r²SCAN gives the (010) surface of Ca2PN3 (Cmc21) (remark: perhaps lowered by a distortion) a surface energy γ of 1.09 J/m^2.
r²SCAN gives AlTi₂(321) surface (I4/mcm, #140) a surface energy γ of 1.82 J/m^2.
r2SCAN+rVV10 predicts that scandium monogermanide (Cmcm, #63) has an elongation ratio of the Wulff shape of 1.04, a Wulff shape flatness of 1.069, a dominant facet family's share of the equilibrium crystal shape (ECS) area of 65 %, an average surface energy γ_avg of the Wulff particle of 1.29 J/m^2, a 5 nm particle formation energy of -0.716 eV per atom and a Wadell sphericity of the Wulff polyhedron of 0.89.
rev-vdW-DF2 gives Lu₂Se₂S (R-3m, #166) a calculated density of 7.07 g/cc and an energy relative to the most stable decomposition products of 87 meV/atom.
r²SCAN predicts that strontium metaborate(001) surface (Pbcn, #60) has a VBM depth below vacuum of 6.18 eV.
r²SCAN gives YZnSn (P63/mmc) a calculated density of 6.53 g/cc, an energy relative to the most stable decomposition products of -63 meV/atom, a cohesive energy of the solid of 3.64 eV per atom and a total density of states (TDOS) at E_F of 0.15 per eV per atom.
r²SCAN gives Li4CdO3 (R-3m) a depth of the in-gap state of the self-trapped hole of 1.28 eV and a self-trapped hole (STH) binding energy of 0.409 eV.
RPBE gives AlMnFe₂(112) surface (I4/mmm, #139) an adsorption energy of atomic oxygen at the GGA-RPBE level of -0.64 eV, an adsorption energy of atomic nitrogen at the GGA-RPBE level of -0.71 eV and a ΔE_N* − ΔE_O* (RPBE) of -0.069 eV.
the study of adsorption in HSE06+D4 (starting from r2SCAN+rVV10's structures) gives thorium nitride chloride(001) surface (P4/nmm, #129) a ΔE_H* (HSE06+D4) of 2.15 eV.
r²SCAN predicts that MoGdSr₂O₆ (P2₁/c, #14) has a bulk modulus K of 143 GPa.
the study of a defect in HSE06 (with r2SCAN+rVV10's lattice and size correction) predicts that the point defect Te_Al in ordered CuGa₀.₅Al₀.₅Te₂ (I-4, #82) has a HSE06 donor ionization energy of 1.18 eV, a defect acceptor charge transition level (CTL) relative to E_V from the HSE06 hybrid functional of 0.76 eV and a HSE06 energy separation between the deepest defect level and the nearest band edge of 0.76 eV.
r²SCAN gives the (221) surface of Fe5Ni3 (Cmmm) (remark: on (221), O next to Fe, H to Fe and Ni) a DFT-r2SCAN reaction barrier for H₂O dissociation from the adsorbed molecular precursor of 0.58 eV, a r2SCAN energy of H₂O fragments coadsorbed on neighboring sites of -1.46 eV and a r2SCAN TS energy for H₂O dissociation relative to the gas-phase molecule and clean surface of -0.011 eV.
r²SCAN gives GaMg₄Li₃ (R-3m, #166) a heat of formation of -0.12 eV per atom.
r²SCAN predicts that RhMn₃Sc₂Si₄ (P-4m2, #115) has an atomic volume of 15.0 Å³ per atom.
the study of adsorption in HSE06 (starting from r2SCAN's structures) predicts that Zr₆CN₅(131) surface (C2/m, #12) has an O adsorption energy (HSE06) of -0.68 eV.
r²SCAN gives Zr₃ScB (Pm-3m, #221) a calculated band gap of 0.00 eV.
r2SCAN+rVV10 gives the (021) surface of Na2HgSnTe4 (I-4) a surface energy γ of 0.32 J/m^2.
r²SCAN gives FeTiTe (F-43m) an atomic volume of 16.6 Å³ per atom.
HSE06 gives InY₃N₂ (P6₃/mmc, #194) an atomic volume of 18.9 Å³ per atom.
PBEsol predicts that Ni₇CoSi₈(-111) surface (P-1, #2) (spin polarisation off) has a surface energy γ of 2.05 J/m^2.
r²SCAN gives Zr10Ga3Sb3 (P-62m) an elongation ratio of the Wulff shape of 1, a Wulff shape flatness of 1.093, a dominant facet family's share of the equilibrium crystal shape (ECS) area of 37 %, an average surface energy γ_avg of the Wulff particle of 1.63 J/m^2, a 5 nm particle formation energy of -0.454 eV per atom and a Wadell sphericity of the Wulff polyhedron of 0.96.
r²SCAN predicts that the neutral point defect V_Ir in Ir₃Hf₅ (P6₁22, #178) (Ir-rich growth conditions) has a defect formation energy of 3.96 eV.
r²SCAN predicts that OsZr₃O(130) surface (Cmcm, #63) has an E_vac − E_F of 3.88 eV.
HSE06 predicts that NiNbGe (Pnma, #62) has a calculated band gap of 0.00 eV.
HSE06 gives Al₄CdAs₄S (R3m, #160) an atomic volume of 23.4 Å³ per atom.
LDA gives Cu2MgSiSe4 (Pmn21) (compare: mixture) a DFT-LDA atomic volume of 20.91 Å³ per atom and a formation energy in the local density approximation of -0.524 eV per atom. Experiment gives Cu2MgSiSe4 (Pmn21) a volume of 21.98 Å³/atom (293 K, diffraction).
the RPA on formation and cohesion (on r2SCAN's orbitals) gives SnAlTi₆ (P-6m2, #187) (remark: from hcp Ti and white Sn) a formation energy in the random phase approximation of -0.32 eV per atom.
r²SCAN gives ordered In₀.₂₅Ga₁.₇₅Si₂O₇ (P1, #1) a calculated band gap of 4.32 eV.
an independent-particle absorption spectrum (r2SCAN, shifted to HSE06's gap) predicts that ordered CuIn₀.₁₂₅Ga₀.₈₇₅O₂ (P1, #1) (gap: HSE06, wavelength: 589, thickness: 500) has a calculated absorption onset relative to the band gap of 0.02 eV, a refractive index at 589 nm of 1.98 and a birefringence at a wavelength of 589 nm of 0.727.
r2SCAN with spin-orbit coupling predicts that ordered Mg₀.₂₅Hg₀.₇₅Te (I-42m, #121) has a linear spin-splitting coefficient at the conduction band minimum (r2SCAN) of 0.11 eV Å, a proportion of Rashba-type spin texture at the CB edge calculated with r²SCAN of 0.00 %, a single-axis share of the spin texture at the conduction band minimum in r²SCAN of 50 %, an overall single-axis fraction of the CBM spin texture (r2SCAN) of 50 % and a valley splitting energy at the top of the valence band with the r2SCAN meta-GGA of 0.000 meV.
r2SCAN+U predicts that molybdenum(III) oxide(0001) surface (R-3c, #167) (on: cation) has an adsorption energy of H₂O at a cation site of -0.89 eV, an adsorption energy of NH₃ at a cation site of -0.98 eV and a ΔΔE_ads(H₂O − NH₃) at a metal/metalloid ion site of 0.09 eV.
the study of a defect (r2SCAN+rVV10, against HSE06's band edges) gives Zn on Ga's site in Ga2Te3 (Cc) a defect formation energy (DFE) with E_F at the center of the band gap, under defect-favoring growth conditions of 0.11 eV and an E_form (lowest-energy defect site, midgap E_F, growth conditions favouring the defect) of 0.11 eV.